intermetallic Hf<sub>5</sub>Al<sub>3</sub> (P6<sub>3</sub>/mcm, No. 193) by optB88-vdW//rev-vdW-DF2 (remark: has imaginary modes) → formation energy from the elements -0.28 eV/atom
Cu15Si4 (I-43d) by rev-vdW-DF2 → formation energy from the elements -0.05 eV/atom
CuAl2 (I4/mcm) by RPBE on r²SCAN geometries → formation energy from the elements -0.15 eV/atom; vs lab value: formation enthalpy = -9.75 kcal/mol (298 K)
intermetallic Cu<sub>4</sub>Al (P2<sub>1</sub>3, No. 198) by optB88-vdW//rev-vdW-DF2 → formation energy from the elements -0.12 eV/atom
molybdenum(III) chloride (MoCl<sub>3</sub>) (C2/c, No. 15) by optB88-vdW//rev-vdW-DF2 (remark: not checked against measurements; open d shells are described poorly without a U) → formation energy from the elements -1.15 eV/atom; vs lab value: MoCl3 (phase not stated): formation enthalpy = -393.1 kJ/mol, or -1.019 eV/atom (298 K)
molybdenum tetraphosphide (MoP<sub>4</sub>) (C2/c, No. 15) by r²SCAN+rVV10//rev-vdW-DF2 (remark: not checked against measurements) → formation energy from the elements (from solid Mo and black phosphorus) -0.41 eV/atom
skutterudite rhodium triphosphide by optB88-vdW//rev-vdW-DF2 (remark: not checked against measurements) → formation energy from the elements (from solid Rh and black phosphorus) -0.58 eV/atom
Ti<sub>7</sub>P<sub>4</sub> (titanium phosphide) (C2/m, No. 12) by rev-vdW-DF2 (remark: not checked against measurements) → formation energy from the elements (from solid Ti and black phosphorus) -1.17 eV/atom
Pt5P2 (C2/c) by RPBE//rev-vdW-DF2 (remark: not checked against measurements) → formation energy from the elements (from solid Pt and black phosphorus) -0.39 eV/atom
Nb<sub>2</sub>P<sub>5</sub> (niobium phosphide) (Pnma, No. 62) by optB88-vdW//rev-vdW-DF2 (remark: not checked against measurements) → formation energy from the elements (from solid Nb and black phosphorus) -0.59 eV/atom
Zr5Al4 (P63/mcm) by r²SCAN+rVV10//rev-vdW-DF2 → formation energy from the elements -0.47 eV/atom; vs lab value: formation enthalpy = -468 kJ/mol (Knudsen effusion)
Hf7P4 (C2/m) by optB88-vdW//rev-vdW-DF2 (remark: not checked against measurements) → formation energy from the elements (from solid Hf and black phosphorus) -1.06 eV/atom
orthorhombic iridium(VI) fluoride by r²SCAN+rVV10//rev-vdW-DF2 (remark: not checked against measurements; open d shells are described poorly without a U) → formation energy from the elements -1.65 eV/atom; vs lab value: formation enthalpy = -580 kJ/mol, or -0.859 eV/atom (orthorhombic)
B2 ruthenium monoaluminide by rev-vdW-DF2 in VASP → formation energy from the elements -0.63 eV/atom; vs lab value: formation enthalpy = -120 kJ/mol
Magnéli phase Ti<sub>6</sub>O<sub>11</sub> (P-1, No. 2) by RPBE//rev-vdW-DF2 (remark: not checked against measurements; has imaginary modes; open d shells are described poorly without a U; a lower electronic state may exist) → formation energy from the elements -2.80 eV/atom; vs lab value: formation enthalpy = -5248.1 kJ/mol (298 K)
TaB2 (P6/mmm) by r²SCAN+rVV10 on rescaled r²SCAN geometries → formation energy from the elements -0.68 eV/atom; vs lab value: formation enthalpy = -209.3 kJ/mol (298 K)
tetragonal PdO (P42/mmc) by rev-vdW-DF2 (remark: not checked against measurements; counts from a falsely ferromagnetic state of an element) → formation energy from the elements -0.56 eV/atom; vs lab value: formation enthalpy = -0.5835 eV/atom (298 K)
tantalum(III) nitride (TaN) (P-6m2, No. 187) by r²SCAN+rVV10 on rescaled r²SCAN geometries → formation energy from the elements -1.39 eV/atom; vs lab value: TaN (phase not stated): formation enthalpy = -58.2 kcal/mol (298 K)
nickel monosilicide (NiSi) (Pnma, No. 62) by RPBE on rescaled r²SCAN geometries → formation energy from the elements -0.47 eV/atom; vs lab value: formation enthalpy = -89.6 kJ/mol (298 K)
V<sub>8</sub>N (vanadium nitride) (P4<sub>2</sub>/mnm, No. 136) by rev-vdW-DF2 (remark: not checked against measurements) → formation energy from the elements -0.37 eV/atom
intermetallic Hf<sub>2</sub>Zn (I4/mmm, No. 139) by optB88-vdW//rev-vdW-DF2 (remark: not checked against measurements) → formation energy from the elements -0.17 eV/atom
rock-salt ScP (Fm-3m) by rev-vdW-DF2 (remark: not checked against measurements) → formation energy from the elements (from solid Sc and black phosphorus) -1.58 eV/atom
tantalum(V) chloride (TaCl<sub>5</sub>) (C2/m, No. 12) by rev-vdW-DF2 (remark: not checked against measurements; has imaginary modes) → formation energy from the elements -1.52 eV/atom; vs lab value: formation enthalpy = -857 kJ/mol (298 K)
rutile palladium(IV) oxide by rev-vdW-DF2 (remark: not checked against measurements; counts from a falsely ferromagnetic state of an element; has imaginary modes; open d shells are described poorly without a U) → formation energy from the elements -0.43 eV/atom
γ-Ni<sub>31</sub>Si<sub>12</sub> by RPBE//rev-vdW-DF2 → formation energy from the elements -0.46 eV/atom; vs lab value: formation enthalpy = -1850 kJ/mol
Zr4Al3 (P6/mmm) by optB88-vdW//rev-vdW-DF2 → formation energy from the elements -0.47 eV/atom
tungsten monocarbide (WC) (P-6m2, No. 187) by RPBE on r²SCAN geometries → formation energy from the elements (against diamond) -0.20 eV/atom
alpha-Zr<sub>5</sub>Si<sub>4</sub> by optB88-vdW//rev-vdW-DF2 → formation energy from the elements -0.85 eV/atom; vs lab value: formation enthalpy = -195.3 kcal/mol (298 K)
CrB-type VB (Cmcm) by rev-vdW-DF2 (remark: not checked against measurements) → formation energy from the elements -0.86 eV/atom; vs lab value: formation enthalpy = -138.49 kJ/mol (298 K)
intermetallic WAl<sub>4</sub> (Cm, No. 8) by optB88-vdW//rev-vdW-DF2 → formation energy from the elements -0.17 eV/atom
Ta<sub>4</sub>N<sub>3</sub> (tantalum nitride) (I4/mmm, No. 139), ordered alloy by optB86b-vdW on r²SCAN geometries → formation energy from the elements -1.09 eV/atom
rhombohedral divanadium trioxide by rev-vdW-DF2 (remark: not checked against measurements; open d shells are described poorly without a U) → formation energy from the elements -2.44 eV/atom; vs lab value: formation enthalpy = -1219.4 kJ/mol (298 K)